DFT results

aluminum (Al) by DFT-PBEsol (remark: doubtful) -> Fermi velocity averaged over the Fermi surface 14.46 10⁵ m/s
ilmenite-type calcium tin oxide by DFT-PBEsol -> a 5.512 angstrom, length of lattice vector c 15.25 angstrom, ρ 5.134 g/cm3, average nearest-neighbor distance ⟨d_NN⟩ 2.108 angstrom, distance from oxygen to the closest atom in its first coordination shell 2.064 angstrom, distance from O to its farthest first-shell neighbor 2.446 angstrom [observed: a = 5.487, c = 15.287 Å (diffraction); CaSnO3 (perovskite type, Pnma): density = 5.572 g/cm³ (X-ray cell volume)]
Mn3Ru3AsP2 (P-6), on the lattice of Mn3Ni3AsP2 by DFT-PBEsol -> total magnetic moment per atom 0.81 μB/atom
KNaLi2Se2 (P4mm), +2% biaxial strain in the (001) plane by GW (G0W0@PBE) -> calculated band-gap energy 3.63 eV
HfZrGeSiO8 (I-4), -1.6% biaxial strain in the (001) plane by PET-MAD-S 1.6+D3(BJ) (machine-learned potential) -> energy relative to the unstrained structure 8.407 meV/atom, average in-plane stress (σ_xx + σ_yy)/2 (tensile > 0) -8.554 GPa
titanium orthosilicate (TiSiO4) (C2/m), +3% uniaxial strain along [010] by DFT-r2SCAN -> electron effective mass 1.35 m₀
tin(IV) nitride (Sn3N4) (I-43d) by DFT-r2SCAN -> calculated band-gap energy 0.63 eV [observed: Sn3N4 (γ, spinel, Fd-3m): band gap = 1.55 eV]
Al2NP (P3m1) by DFT-r2SCAN -> V/N 15.0 Å^3/atom
YSc4InN6 (Cm), -4.5% uniaxial strain along [010] by PET-OMAD-S+D3(BJ) (machine-learned potential) -> energy relative to the unstrained structure 29.35 meV/atom, longitudinal stress in uniaxial tension (+) or compression (−) -19.12 GPa
ZrMoS4, 2D sheet by SevenNet-l3i5 (machine-learned potential) -> heat of formation -1.06 eV per atom
CsNaHI (P4mm) by DFT-PBE (remark: without LO-TO splitting) -> top zone-centre optical mode 760 cm-1
MnCoPd3Ni3 (P-4m2), +1% uniaxial strain along [001] by DFT-PBEsol -> V/N 12.5 Å^3/atom
Ta3NbRu4 (I4/mmm) by DFT-PBE -> a 4.332 angstrom, length of lattice vector c 13.68 angstrom, ρ 13.45 g/cm3, average nearest-neighbor distance ⟨d_NN⟩ 2.726 angstrom
BN, sheet, +1% biaxial strain in its plane by DFT-PBE -> EA 1.29 eV
Hf2TiC3 (P2/m), -1.2% biaxial strain in the (001) plane by DFT-PBEsol -> V/N 11.3 Å^3/atom
bismuth(III) sulfide (Bi2S3), 2D sheet by PBE+D3+SOC (remark: doubtful: it includes the strain energy of another functional's geometry) -> heat of formation -0.29 eV per atom
tetragonal BaO2 (I4/mmm) by DFT-PBEsol -> softest optical mode frequency at q = 0 (negative if unstable) 162.8 cm-1, mean clamped-ion dielectric constant 3.670, static refractive index n(0) averaged over directions 1.916, n_e − n_o 0.078 [observed: refractive index = 1.85 (at 589 nm, greatest principal value)]
α-tin by DFT-PBEsol -> mean density of states in a window of roughly ±0.2 eV centred on E_F 0.062 states/eV per atom, Voigt–Reuss–Hill shear modulus 22.51 GPa, Hill-averaged Young's modulus 57.40 GPa, stiffness matrix element C11 63.57 GPa, stiffness matrix element C12 32.08 GPa, stiffness matrix element C44 28.59 GPa [observed: C11 = 69 GPa (inelastic neutron scattering), C12 = 29 GPa (diamond), C44 = 32 GPa (inelastic neutron scattering data); Sn (I41/amd): Young's modulus = 50 GPa; Sn (tetragonal, I41/amd): shear modulus = 18.4 GPa]
Bi4AsO4I (C2/m), +1.5% uniaxial strain along [100] by DFT-PBEsol -> V/N 19.7 Å^3/atom
Pb2SSe (Amm2) by r2SCAN+rVV10 -> electron effective mass 0.17 m₀
W4MoN5 (Cm), at 8 GPa by DFT-r2SCAN -> distance from W to its farthest first-shell neighbor 2.195 angstrom, ΔV/V_0 -1.998 %
δ-titanium dihydride, -2.25% biaxial strain in the (110) plane, other dimensions held by WC -> mean density of states in a window of roughly ±0.2 eV centred on E_F 0.531 states/eV per atom, Fermi velocity averaged over the Fermi surface 1.992 10⁵ m/s
Ga2AsSb (R3m) by DFT-PBEsol -> ρ 5.442 g/cm3, average nearest-neighbor distance ⟨d_NN⟩ 2.516 angstrom, a 4.171 angstrom, length of lattice vector c 40.85 angstrom, avg. NN distance at the As site (4 neighbors) 2.506 angstrom
Pd5AlI2, 2D sheet, -1.5% uniaxial strain in its plane, at right angles to a shortest lattice vector by DFT-PBEsol -> softest optical mode frequency at q = 0 (negative if unstable) 57.61 cm-1